DFT results

- Sr₂HfRuO₆ (P4/mmm, tetragonal), under biaxial strain of -1.5% in the (110) plane: DFT (PBE) length of lattice vector a 5.700 angstrom, unit-cell edge length c 3.996 angstrom, ρ_calc 7.047 g/cm³, average nearest-neighbor distance 2.153 angstrom, shortest center-to-vertex distance in the Ru coordination polyhedron 1.961 angstrom, distance from Ru to its farthest first-shell neighbor 2.005 angstrom
- AgAuCd₂Bi₂ (R3m, rhombohedral), under biaxial strain of -0.5% in the (0001) plane: DFT (PBE) length of lattice vector a 4.807 angstrom, unit-cell edge length c 23.74 angstrom, ρ_calc 9.939 g/cm³, average nearest-neighbor distance 2.947 angstrom, shortest center-to-vertex distance in the Au coordination polyhedron 2.946 angstrom, distance from Au to its farthest first-shell neighbor 2.961 angstrom
- Sb₂S₃ (Pnma, orthorhombic), +1.5% [010] uniaxial strain: PBE+D3(BJ) length of lattice vector a 11.13 angstrom, length of lattice vector b 3.903 angstrom, unit-cell edge length c 10.86 angstrom, ρ_calc 4.782 g/cm³, average nearest-neighbor distance 2.546 angstrom, shortest center-to-vertex distance in the S coordination polyhedron 2.500 angstrom; vs experiment: Sb2S3 (Pnma): a = 11.334 Å (powder XRD, on the paper's own axes); unstrained Sb2S3 (Pnma): density 4.6 g/cm³ (293 K)
- MoAg (Cmmm, orthorhombic): DFT (PBE) length of lattice vector a 3.362 angstrom, length of lattice vector b 4.131 angstrom, unit-cell edge length c 4.743 angstrom, ρ_calc 10.27 g/cm³, average nearest-neighbor distance 2.663 angstrom, shortest center-to-vertex distance in the Mo coordination polyhedron 2.663 angstrom
- CdHgZnS₃ (P3m1, trigonal), under biaxial strain of -2.4% in the (0001) plane: DFT (PBEsol) length of lattice vector a 3.919 angstrom, unit-cell edge length c 10.12 angstrom, ρ_calc 5.851 g/cm³, average nearest-neighbor distance 2.406 angstrom, shortest center-to-vertex distance in the Cd coordination polyhedron 2.486 angstrom, distance from Cd to its farthest first-shell neighbor 2.507 angstrom
- gaspéite (NiCO₃), under biaxial strain of +0.5% in the (0001) plane: r2SCAN meta-GGA length of lattice vector a 4.620 angstrom, unit-cell edge length c 14.55 angstrom, ρ_calc 4.398 g/cm³, average nearest-neighbor distance 1.447 angstrom, shortest center-to-vertex distance in the C coordination polyhedron 1.291 angstrom, distance from C to its farthest first-shell neighbor 1.291 angstrom; vs experiment: unstrained NiCO3 (calcite type, R-3c): a = 4.598, c = 14.723 Å (299 K, X-ray diffraction), density 4.39 g/cm³
- TiMoCo₄ (F4̄3m, cubic), +1% [111] uniaxial strain: DFT (PBEsol) length of lattice vector a 6.560 angstrom, ρ_calc 8.930 g/cm³, average nearest-neighbor distance 2.441 angstrom, shortest center-to-vertex distance in the Co coordination polyhedron 2.301 angstrom, distance from Co to its farthest first-shell neighbor 2.338 angstrom, average Poisson strain -0.255 %
- RuCoNiSi₆ (Imm2, orthorhombic): DFT (PBEsol) length of lattice vector a 3.785 angstrom, length of lattice vector b 5.557 angstrom, unit-cell edge length c 11.50 angstrom, ρ_calc 5.315 g/cm³, average nearest-neighbor distance 2.324 angstrom
- In₂Ga₄As₅Sb (P3m1, trigonal), -2% [112̄0] uniaxial strain: r2SCAN meta-GGA length of lattice vector a 4.160 angstrom, unit-cell edge length c 20.62 angstrom, ρ_calc 5.473 g/cm³, average nearest-neighbor distance 2.516 angstrom, shortest center-to-vertex distance in the In coordination polyhedron 2.586 angstrom, distance from In to its farthest first-shell neighbor 2.715 angstrom
- TiSi₂C₃ (P3m1, trigonal), under biaxial strain of -0.75% in the (0001) plane: DFT (PBEsol) length of lattice vector a 3.125 angstrom, unit-cell edge length c 15.72 angstrom, ρ_calc 3.499 g/cm³, average nearest-neighbor distance 1.907 angstrom, shortest center-to-vertex distance in the Ti coordination polyhedron 1.965 angstrom, distance from Ti to its farthest first-shell neighbor 2.074 angstrom
- ordered Ta₀.₅Nb₀.₅Al₃ (P4/mmm, tetragonal), under biaxial strain of +0.5% in the (001) plane: DFT (PBEsol) length of lattice vector a 3.845 angstrom, unit-cell edge length c 8.520 angstrom, ρ_calc 5.744 g/cm³, average nearest-neighbor distance 2.719 angstrom, shortest center-to-vertex distance in the Al coordination polyhedron 2.719 angstrom, distance from Al to its farthest first-shell neighbor 2.874 angstrom
- Ba2TiPbO6 (P4/mmm), at 5 GPa: DFT (PBE) length of lattice vector a 4.144 angstrom, unit-cell edge length c 8.234 angstrom, ρ_calc 7.348 g/cm³, average nearest-neighbor distance 2.177 angstrom, shortest center-to-vertex distance in the O coordination polyhedron 1.910 angstrom, distance from O to its farthest first-shell neighbor 2.072 angstrom
- TaMo₃S₈ (Imm2, orthorhombic): PBE+D3(BJ) length of lattice vector a 3.191 angstrom, length of lattice vector b 23.89 angstrom, unit-cell edge length c 5.530 angstrom, ρ_calc 5.714 g/cm³, average nearest-neighbor distance 2.410 angstrom, shortest center-to-vertex distance in the Mo coordination polyhedron 2.406 angstrom
- Ga₃P₂As (P3m1, trigonal): DFT (PBEsol) length of lattice vector a 3.896 angstrom, unit-cell edge length c 9.546 angstrom, ρ_calc 4.580 g/cm³, average nearest-neighbor distance 2.367 angstrom, shortest center-to-vertex distance in the Ga coordination polyhedron 2.351 angstrom, distance from Ga to its farthest first-shell neighbor 2.446 angstrom
- KAlSTe (Pmm2, orthorhombic), P = 3 GPa: r2SCAN meta-GGA length of lattice vector a 3.794 angstrom, length of lattice vector b 4.106 angstrom, unit-cell edge length c 7.641 angstrom, ρ_calc 3.149 g/cm³, average nearest-neighbor distance 2.531 angstrom, shortest center-to-vertex distance in the K coordination polyhedron 2.975 angstrom
- TaSiCSn (Pmm2, orthorhombic), under biaxial strain of -0.8% in the (001) plane: DFT (PBEsol) length of lattice vector a 2.944 angstrom, length of lattice vector b 3.022 angstrom, unit-cell edge length c 7.340 angstrom, ρ_calc 8.640 g/cm³, average nearest-neighbor distance 2.129 angstrom, shortest center-to-vertex distance in the Sn coordination polyhedron 2.162 angstrom
- ZrSnSe₄, sheet: DFT (PBE) length of lattice vector a 3.783 angstrom, length of lattice vector b 6.780 angstrom, average nearest-neighbor distance 2.717 angstrom, thickness d from the bottommost to the topmost atom 3.205 angstrom, shortest center-to-vertex distance in the Se coordination polyhedron 2.705 angstrom, distance from Se to its farthest first-shell neighbor 2.809 angstrom
- WCSe, sheet: DFT (PBEsol) length of lattice vector a 3.165 angstrom, length of lattice vector b 4.509 angstrom, average nearest-neighbor distance 2.014 angstrom, thickness d from the bottommost to the topmost atom 4.025 angstrom, shortest center-to-vertex distance in the C coordination polyhedron 1.994 angstrom, distance from C to its farthest first-shell neighbor 2.092 angstrom
- RuCo₂NiSi₈ (Cmmm, orthorhombic): DFT (PBEsol) length of lattice vector a 7.611 angstrom, length of lattice vector b 11.00 angstrom, unit-cell edge length c 3.793 angstrom, ρ_calc 5.251 g/cm³, average nearest-neighbor distance 2.317 angstrom, shortest center-to-vertex distance in the Co coordination polyhedron 2.287 angstrom
- Pb₂OFCl (Cmme, orthorhombic), under biaxial strain of +1.6% in the (001) plane: DFT (PBE) length of lattice vector a 5.928 angstrom, length of lattice vector b 13.05 angstrom, unit-cell edge length c 5.839 angstrom, ρ_calc 7.132 g/cm³, average nearest-neighbor distance 2.552 angstrom, shortest center-to-vertex distance in the O coordination polyhedron 2.348 angstrom; vs experiment: Pb2OFCl (Cmme): a = 5.729, b = 12.56, c = 5.729 Å (diffraction, on the paper's own axes)
- YH₂F (P4/mmm, tetragonal): DFT (PBEsol) length of lattice vector a 4.232 angstrom, unit-cell edge length c 4.290 angstrom, ρ_calc 2.375 g/cm³, average nearest-neighbor distance 2.123 angstrom
- Ti₂V₂Si₃Ge (Pmm2, orthorhombic), -3% [001] uniaxial strain: DFT (PBEsol) length of lattice vector a 3.521 angstrom, length of lattice vector b 4.307 angstrom, unit-cell edge length c 7.188 angstrom, ρ_calc 5.401 g/cm³, average nearest-neighbor distance 2.480 angstrom, shortest center-to-vertex distance in the Ti coordination polyhedron 2.508 angstrom
- Pb2O3 (P21/c), +1.2% uniaxial strain along [100]: DFT (PBEsol) length of lattice vector a 7.648 angstrom, length of lattice vector b 5.633 angstrom, unit-cell edge length c 7.788 angstrom, ρ_calc 9.946 g/cm³, average nearest-neighbor distance 2.185 angstrom, shortest center-to-vertex distance in the O coordination polyhedron 2.121 angstrom; vs experiment: unstrained Pb2O3 (P21/c): density 10.05 g/cm³ (298 K)
- α-MoB₂ (P6/mmm, hexagonal), under biaxial strain of -2% in the (0001) plane: DFT (PBEsol) length of lattice vector a 2.956 angstrom, unit-cell edge length c 3.351 angstrom, ρ_calc 7.697 g/cm³, average nearest-neighbor distance 1.935 angstrom, shortest center-to-vertex distance in the B coordination polyhedron 1.707 angstrom, distance from B to its farthest first-shell neighbor 1.707 angstrom; vs experiment: unstrained MoB2 (AlB2 type, P6/mmm): a = 3.05, c = 3.113 Å; unstrained MoB2 (hexagonal, P6/mmm): density 7.8 g/cm³